Within DFT (r2SCAN), CsAlSiO4 in Pna21 is found to have a gap slope with pressure of 143 meV/GPa, a theoretical gap slope with log volume of -6.98 eV, a theoretical least direct gap slope with log volume of -6.98 eV and a hydrostatic bulk modulus of 48.7 GPa. Measurements on CsAlSiO4 (Pna21) find a bulk modulus of 42 GPa (293 K, synchrotron powder diffraction to 10 GPa).

O14 Rb3 V5 in P31m, No. 157 was studied in DFT (r2SCAN), where its bulk modulus equals 42 GPa.

Within r2SCAN+rVV10 shifted to the HSE06 gap, Ag1 Rb1 Se1 in P63/mmc, No. 194 is found to have a refractive index at 589 nm (across c) of 2.69 and a refractive index at 589 nm (along c) of 2.12.

Within DFT (r2SCAN), Sr2IrAl3 in P63/mmc is found to have a reflectance (450 nm) of 49 %, a reflectance (550 nm) of 51 %, a reflectance (633 nm) of 45 % and a reflectance (650 nm) of 45 %.